DFT (r2SCAN) predicts that TaNbPd in No. 129 has an a of 3.289 Å, a lattice parameter c of 9.384 Å, a density of 12.44 g/cm3, an average nearest-neighbor distance of 2.746 Å and a minimum distance between any two atoms of 2.711 Å. DFT-LDA predicts that Sr₂Hg₄In₂BiSb in No. 8 (remark: doubtful: it includes the strain energy of another functional's geometry) has a ΔHf of -0.41 eV per atom. r2SCAN+D3(BJ) gives the As_Se defect (site 3 of 3) in ordered GeS₀.₅Se₁.₅ in No. 8 (As doping level: 16.7%) a net spin magnetic moment per cell of 1 μB and a max. atomic spin moment ms of 0.445 μB. hybrid DFT (HSE06) predicts that Hf2Nb2C3 in C2/m has a calculated band gap of 0.00 eV. DFT (r2SCAN) gives the (001) surface of SnGeO4 in C2/m (7.4 Å film) an electron affinity (EA) of 5.50 eV. hybrid DFT (HSE06) gives N substituting for O (next to 1 Fe) in Sr4FeSbO8 in Cmmm (1 in 16) (remark: not the ground state) a calculated maximum gap around the Fermi energy of 2.706 eV, a calculated E_LUMO − E_HOMO of 2.706 eV, a net spin magnetic moment per cell of 9 μB and a max. atomic spin moment ms of 4.129 μB. DFT (r2SCAN) gives the Ag_Pd defect (5-fold site) in Sr₂Pd₃AlSi₄ in No. 21 (1 of 9 replaced) an energy of substitution of 1.57 eV. hybrid DFT (HSE06) gives the Te_Se[0] defect in a sheet of ZrTiSe₂Te₂ (36-atom host supercell) a calculated E_LUMO − E_HOMO of 0.017 eV. DFT (r2SCAN) gives the (11-20) surface of AlSiCN in P3m1 (7.7 Å film) a surface energy γ of 2.67 J m-2. r2SCAN+D3(BJ) gives CaMgP₂Se₆ in No. 146 a ΔHf of -0.88 eV per atom. r2SCAN+D3(BJ)-ATM gives δ-Sb₂Te a DOS near EF (about ±0.4 eV) of 0.152 states/eV per atom. SevenNet-l3i5 (machine-learned potential) predicts that the Va_Ge[0] defect (next to 2 Ge and 8 Mo) in Ti₂Mo₈Ge₃Si₃ in No. 1 (32-atom simulation cell, with respect to the elemental phases) has a defect formation energy of 1.32 eV. DFT (r2SCAN) gives the YMoO₃(100) surface in No. 62 (5.9 Å thick) (remark: not the ground state; doubtful: the cell's symmetry or starting geometry may have kept it from a lower structure) a max. atomic spin moment ms of 0.529 μB. hybrid DFT (HSE06) gives MgBi2O6 in P42/mnm an a of 4.831 Å and a lattice parameter c of 9.682 Å. In experiments on it, a = 4.826, c = 9.719 Å (powder). MS-PBEl predicts that the Hg_Zn defect in ZnSnAsSb in No. 9 (1 of 8 replaced) has a calculated E_LUMO − E_HOMO of 0.000 eV. DFT-LDA predicts that Mo₅Cr₃N₈ in No. 25 has a DOS near EF (about ±0.4 eV) of 0.573 states/eV per atom.